First-principles data

| crystal | space group | system | theory | remark | result | lab value |
|---|---|---|---|---|---|---|
| Sn2S2SeTe | P3m1 | +0.5% uniaxial strain along [1-100] | LDA | - | theoretical band gap E<sub>g</sub> 0.00 eV | - |
| Pd<sub>2</sub>B | C2/m | on the lattice of Ni2B | r²SCAN | - | density of states within about 0.2 eV of the Fermi energy 0.216 states/eV per atom | - |
| In2GaAlP4 | Cm | -3.6% biaxial strain in the (100) plane, other dimensions held | GW (G0W0 from HSE06) | - | theoretical minimum vertical band gap 2.080 eV | - |
| MgZn<sub>5</sub>O<sub>6</sub> | P-3m1 | +1% uniaxial strain along [0001] | rigid-ion Morse (force field) | - | ΔE vs. the undeformed cell 0.847 meV per atom; applied uniaxial stress (σ > 0 for tension) 2.990 GPa | - |
| Sn<sub>2</sub>AsS | R-3m | - | RPA@r²SCAN | doubtful: it includes the strain energy of another functional's geometry | formation energy per atom -0.21 eV atom⁻¹ | - |
| MgHg<sub>3</sub>ZnTe<sub>5</sub> | R3m | at 3 GPa | r²SCAN+D3(BJ)-ATM | - | theoretical band gap E<sub>g</sub> 0.39 eV | - |
| RbKCaSnO4 | P2/m | +3% biaxial strain in the (001) plane | PBEsol | - | cell volume per atom 15.9 Å3/atom | - |
| Rb2Cs2HFBr2 | P2/m, #10 | - | DD-RSH-CAM | - | theoretical band gap E<sub>g</sub> 6.39 eV | - |
| LiPd2Si | Fm-3m | - | HSE06 | without LO-TO splitting | highest Γ-point phonon frequency 436 cm⁻¹ | - |
| beryllium telluride | Fm-3m | - | r²SCAN | - | cell volume per atom 19.4 Å3/atom | - |
| MgAu2GeO4 | I-4 | on the lattice of MgAg2GeO4 | optB88-vdW | - | density of states within about 0.2 eV of the Fermi energy 0.416 states/eV per atom | - |
| LiScPtSi | F-43m | - | WC | - | c<sub>44</sub> 95.50 GPa; Poisson's ratio from the Hill-averaged bulk and shear moduli 0.281; v<sub>L</sub> (polycrystal) 5.319 km s⁻¹; shear sound speed (polycrystalline) 2.934 km s⁻¹; Debye temperature from elastic constants 398.1 K | - |
| PbB2SiO6 | R-3 | - | PBEsol | - | lowest optical phonon frequency at Γ (imaginary shown as negative) 95.31 cm⁻¹; mean electronic dielectric constant ε<sub>∞</sub> 3.950; long-wavelength refractive index n<sub>∞</sub> averaged over polarisation directions 1.988; optical anisotropy Δn (n<sub>e</sub> − n<sub>o</sub>) -0.050 | - |
| Ta<sub>2</sub>PtAl<sub>3</sub> | R-3m | on the lattice of Ta2CoAl3 | PBEsol | - | ρ(300 K) 15.5 μΩ-cm | - |
| TaNbCN | P-3m1 | - | PET-MAD-S 1.6 (machine-learned potential) | - | lowest optical phonon frequency at Γ (imaginary shown as negative) 82.13 cm⁻¹ | - |
| TeSbI | P3m1 | - | PET-MAD-S 1.6+D3(BJ) (machine-learned potential) | - | mean phonon thermal conductivity κ<sub>ph</sub> at a temperature of 300 K 2.183 W/mK; phonon thermal conductivity perpendicular to the c-axis at room temperature 2.882 W/mK; lattice thermal conductivity in the c direction at room temperature 0.784 W/mK; Tr(κ<sub>L</sub>)/3 at room temperature with zero isotopic mass variance 2.192 W/mK | - |
| ZrV<sub>2</sub>C<sub>2</sub> | R-3m | - | PBEsol | - | cell volume per atom 11.6 Å3/atom | - |
| YCuMnGe<sub>2</sub> | I-4m2 | +1.5% uniaxial strain along [110] | HSE06 | without LO-TO splitting | highest Γ-point phonon frequency 258 cm⁻¹ | - |
| nickel disilicide | Pnnm | - | PBEsol | - | cell volume per atom 13.3 Å3/atom | NiSi2 (Fm-3m): volume = 13.17 Å³/atom (diffraction) |
| Zr2GeN | P63/mmc | - | r²SCAN | - | cell volume per atom 15.9 Å3/atom | - |
| Ti2Hf2CN3 | Imm2 | on the lattice of Ti2Nb2CN3 | r²SCAN | - | ⟨d<sub>NN</sub>⟩ 2.141 Å; average nearest-neighbor distance at the 6-coordinate Hf site 2.184 Å | - |
| strontium thioaluminate | I422 | - | PBEsol | - | cell volume per atom 22.7 Å3/atom | - |
| RbKCdO<sub>2</sub> | I4mm | - | HSE06 | - | theoretical band gap E<sub>g</sub> 2.94 eV | - |
| diindium pentatelluride(I) | - | - | rVV10 | - | B<sub>0</sub> 21 GPa | - |